Computed values

Within PBE0@PBE, the (010) surface of HfZrO4 (space group Pc) (10.5 Å film) is found to have an ionization potential (IP) of 8.8 eV.
The (10-10) surface of TaN (space group P63/mmc) (5.1 Å film) was studied in DFT-LDA (remark: doubtful: it includes the strain energy of another functional's geometry), where its surface energy σ equals 2.5 J/m².
SnHfSi2O8 (space group I-4m2) was studied in GGA-PBE, where its volume equals 11 Å³ per atom.
In experiments on Ru (P63/mmc), the volume is 13.55 Å³/atom (diffraction). ruthenium (Ru) (space group Cmcm) was studied in SevenNet-0 (machine-learned potential), where its volume equals 14 Å³ per atom.
Within GGA-PBEsol, the (11-20) surface of NiAs-type SnCu (space group P63/mmc) (4.1 Å film) is found to have a surface energy σ of 1.0 J/m².
Sn2Pb3S2Te3 (space group C2) was studied in GGA-PBEsol, where its unit cell dimension a equals 7.581 Å, its unit cell dimension b equals 21.85 Å, its lattice parameter c equals 4.333 Å, its calculated density equals 7.359 g/cc, its avg. NN distance rNN equals 2.997 Å and its mean S–neighbor distance (6 nearest neighbors) equals 2.997 Å.
Within PBE+D3(BJ), Hf3SnZr4S16 (space group C2/m) is found to have a hole effective mass (harmonic mean over directions) of 0.630 m_e and a HfZrS4–SnZrS4 mixing energy (P2/m endmembers as reference) of 7.655 meV per atom.
ordered Al0.75Ga0.25Te0.25Se0.75 (space group Cm) was studied in DFT-LDA (remark: doubtful: it includes the strain energy of another functional's geometry), where its formation energy from the elements equals -0.6 eV per atom.
Within Stillinger-Weber (force field), ordered CdSe0.1S0.1Te0.8 (space group Pm) is found to have a volume of 32 Å³ per atom.
Within GGA-PBEsol, Bi incorporated on the Si sublattice (site 2 of 2) in SnSi2Ge3 (space group P3m1) (1/8 substitution) (remark: doubtful: it includes the strain energy of another functional's geometry) is found to have a substitution energy of 0.8 eV.
Within PBE+D3(BJ), Ti incorporated on the Sb sublattice (3-fold site) in Sb2SSeI2 (space group P21/m) (1/8 substitution) is found to have a M_tot per cell of 0.997 μB and a max. atomic spin moment ms of 0.738 μB.
Within r²SCAN, the (100) surface of LaCu2Sn2 (space group P4/nmm) (9.0 Å film) is found to have an average DOS within approximately ±0.2 eV of the Fermi level of 0.506 states/eV per atom.
Within HSEsol, BiSb5Te9 (space group Cm) is found to have a calculated Eg of 0.4 eV.
Pb4SO3 (space group Pm) was studied in rVV10, where its electron band mass equals 0.79 m_e.
The (010) surface of InAl2GaAs3Sb (space group Cm) (4.2 Å film) was studied in PBE0@PBE, where its calculated smallest valence-to-conduction band gap at the same k-point equals 3.067 eV.
ordered Cs0.75K0.25TlO (space group P1) was studied in GGA-PBEsol, where its calculated Eg equals 1.3 eV.